{"compound": "TiCoK2O4", "space_group": "#25", "system": "under 8 GPa pressure", "method": "PBEsol", "lattice constant a [Å]": 2.913, "lattice constant b [Å]": 4.418, "lattice constant c [Å]": 6.882, "density [g/cm³]": 4.669, "mean distance to the nearest neighbour [Å]": 2.042, "shortest distance from K to its first shell of neighbours [Å]": 2.379}
{"compound": "WSiC2", "space_group": "#6", "method": "PBE", "lattice constant a [Å]": 5.692, "lattice constant b [Å]": 3.146, "lattice constant c [Å]": 13.18, "density [g/cm³]": 8.304, "mean distance to the nearest neighbour [Å]": 1.916, "β of the conventional cell [°]": 91.81}
{"compound": "Sc2InAlN4", "space_group": "Pmmm", "system": "-1.5% biaxial strain in the (001) plane", "method": "PBE", "lattice constant a [Å]": 3.083, "lattice constant b [Å]": 4.444, "lattice constant c [Å]": 6.383, "density [g/cm³]": 5.463, "mean distance to the nearest neighbour [Å]": 2.153, "shortest distance from N to its first shell of neighbours [Å]": 2.081}
{"compound": "ScLiAs2O7", "space_group": "#5", "system": "-2.4% [100] uniaxial strain", "measured": "ScLiAs2O7 (C2): a = 6.79, b = 8.532, c = 4.845 Å (single crystal, 293 K, single-crystal X-ray diffraction, on the paper's own axes)", "method": "PBEsol", "lattice constant a [Å]": 6.603, "lattice constant b [Å]": 8.633, "lattice constant c [Å]": 4.915, "density [g/cm³]": 3.832, "mean distance to the nearest neighbour [Å]": 1.760, "shortest distance from Li to its first shell of neighbours [Å]": 2.057}
{"compound": "AlInN2", "space_group": "#156", "system": "+2% equibiaxial strain in (0001)", "method": "PBE", "lattice constant a [Å]": 3.403, "lattice constant c [Å]": 5.447, "density [g/cm³]": 5.161, "mean distance to the nearest neighbour [Å]": 1.983, "shortest distance from N to its first shell of neighbours [Å]": 1.883, "longest distance from N to its first shell of neighbours [Å]": 2.212}
{"compound": "Mo3TaS8", "space_group": "#44", "method": "PBE+D3(BJ)", "lattice constant a [Å]": 3.191, "lattice constant b [Å]": 23.89, "lattice constant c [Å]": 5.530, "density [g/cm³]": 5.714, "mean distance to the nearest neighbour [Å]": 2.410, "shortest distance from Mo to its first shell of neighbours [Å]": 2.406}
{"compound": "V3Sr2BaO9", "space_group": "#20", "method": "PBE+U", "lattice constant a [Å]": 5.682, "lattice constant b [Å]": 9.717, "lattice constant c [Å]": 13.87}
{"compound": "InGa3Al2N6", "space_group": "Cm", "system": "+1% biaxial strain in the (001) plane", "method": "r²SCAN", "lattice constant a [Å]": 16.97, "lattice constant b [Å]": 3.240, "lattice constant c [Å]": 5.181, "density [g/cm³]": 5.386, "mean distance to the nearest neighbour [Å]": 1.935, "shortest distance from Ga to its first shell of neighbours [Å]": 1.911}